First-principles data

formula & space group & case & theory & remark & result & experimental value \\
\hline
SbNbSe$_4$ & - & nanosheet & DFT-PBE & - & lattice constant a 3.730 Å; lattice constant b 6.818 Å; mean distance to the nearest neighbour 2.637 Å; height between the outermost atoms 3.139 Å & - \\
MnFePtNi9 & P4mm & - & DFT (r2SCAN) & - & density of states within about 0.4 eV of the Fermi level 0.816 states/eV per atom; spin polarisation near the Fermi level -59.51 %; largest spin moment on one atom 3.678 μB & - \\
GaAl2AsSb2 & P3m1 & - & PET-OMat-S (machine-learned potential) & - & energy of formation -0.22 eV/atom & - \\
ST12 Si & - & - & DFT-PBE & - & density 2.540 g/cm³; mean distance to the nearest neighbour 2.377 Å; lattice constant a 5.676 Å; lattice constant c 6.839 Å; mean distance from the Si site to its 4 nearest neighbours 2.384 Å & Si (Fd-3m): density = 2.33 g/cm³ (bulk); Si (P43212): a = 5.67, c = 6.79 Å (nanostructure, selected-area electron diffraction) \\
Cu$_9$PrMg$_2$ & P6$_3$/mmc & - & MACE-MPA-0 (machine-learned potential) & - & energy of formation -0.16 eV/atom & - \\
NaCl-type CsI & - & under biaxial strain of -3% in the (001) plane & MACE-MPA-0 (machine-learned potential) & - & lowest optical phonon at the zone centre (negative if imaginary) 53.36 cm⁻¹ & - \\
WMoO4 & Cm & - & PBE+D3(BJ) & - & hole mass (harmonic mean over directions) 0.475 m_e & - \\
NbWV$_2$Se$_8$ & Imm2 & - & DFT-PBE & - & density of states within about 0.4 eV of the Fermi level 0.680 states/eV per atom & - \\
Mg$_2$HgZn$_2$O$_5$ & R3m & - & MACE-MPA-0 (machine-learned potential) & - & energy of formation -1.77 eV/atom & - \\
WMo3S4Se4 & P3m1 & -1.5% uniaxial strain along [11-20] & GFN1-xTB (tight binding) & doubtful: it relaxed to a cell whose proportions differ from the given one's by over 8% & volume 18.3 Å³/atom & - \\
ZrV$_2$SSe$_5$ & P3m1 & biaxially strained by -3.6% in the (0001) plane, cell otherwise fixed & DFT (r2SCAN) & - & density of states within about 0.2 eV of the Fermi level 0.381 states/eV per atom; spin polarisation near the Fermi level 53.72 %; largest spin moment on one atom 1.253 μB & - \\
Hf2Sn2SeS7 & P1 & - & PW91 & - & computed smallest direct gap 0.326 eV & - \\
Hg$_2$ZnTe$_3$ & C2 & biaxially strained by +2% in the (100) plane, cell otherwise fixed & PBE0@PBE & - & computed smallest direct gap 1.796 eV & - \\
Tl2ClBr & P4/mmm & - & revPBE & - & computed smallest direct gap 2.126 eV & - \\
AlSe & - & nanosheet, +1.5% uniaxial strain along the shortest lattice vector, other dimensions fixed & DFT-PBEsol & - & mean electron mass 0.33 m_e & - \\
β-P$_4$S$_5$ & - & uniaxial [001] strain of -0.75% & r2SCAN+D3(BJ) & - & energy relative to the unstrained cell 0.113 meV/atom; uniaxial stress, positive in tension -0.171 GPa & - \\